DFT results

PBE run on ordered Hf0.5Zr0.5GeO4 (space group I-4) finished: calculated electronic band gap = 3.83 eV
PBE0 run on NaMgAs (space group P4/nmm), biaxial ε∥ = -1.5%, (001) plane finished: calculated electronic band gap = 2.49 eV
GW (G₀W₀@PBE) run on Ba2AlTaO6 (space group P4/mmm) finished: calculated electronic band gap = 2.41 eV
LDA run on Sb2WO6 (space group Aea2), biaxial ε∥ = -2%, (001) plane (remark: doubtful: the k-points may have missed a band edge, or a crossing of bands) finished: calculated electronic band gap = 1.04 eV; vs measured: Sb2WO6 (P-1): band gap = 2.38 eV (nanostructure, UV-vis absorption edge of a suspension)
LDA run on Mo4ZrN5 (space group Immm) finished: calculated electronic band gap = 0.00 eV
PBE+D3(BJ) run on ReSnSe4 (space group P-6m2) finished: calculated electronic band gap = 0.00 eV
SCAN run on LiZnN (space group P42/mmc) finished: calculated electronic band gap = 0.18 eV; vs measured: LiZnN (F-43m): band gap = 1.98 eV (photoacoustic spectroscopy)
HSE06 run on SnHfO3 (space group R-3), biaxial ε∥ = -1.5%, (0001) plane finished: calculated electronic band gap = 2.86 eV
PBE0 run on KAlTe2 (space group I4/mcm), biaxial ε∥ = +1%, (001) plane finished: calculated electronic band gap = 3.05 eV
GW (G₀W₀@PBEsol) run on zinc-blende ZnS (space group F-43m), -0.5% biaxial strain in the (001) plane finished: calculated electronic band gap = 3.34 eV; vs measured: unstrained ZnS (sphalerite, F-43m): band gap = 3.7 eV (0 K)
GW (G₀W₀@PBE) run on SnS (space group Pnma), -1.6% biaxial strain in the (010) plane finished: calculated electronic band gap = 0.90 eV; vs measured: unstrained SnS (orthorhombic (GeS-type, Pnma)): band gap = 1.16 eV (single crystal, 20 K, x-polarised optical absorption)
TPSS run on WTiSi2 (space group Pmm2) finished: calculated electronic band gap = 0.00 eV
HSE06@PBE run on Cd3AlGaSnO8 (space group Cm), biaxial ε∥ = +1%, (010) plane finished: calculated electronic band gap = 1.98 eV
GLLB-SC run on ordered Cd0.75Zn0.25S (space group P3m1), at the lattice parameters of Cd3ZnSe4 finished: calculated electronic band gap = 2.16 eV
GLLB-SC run on MgPbCl2Br2 (space group Cm) finished: calculated electronic band gap = 5.01 eV
PBE run on Au2GaSn2Sb (space group P-4m2) finished: calculated electronic band gap = 0.00 eV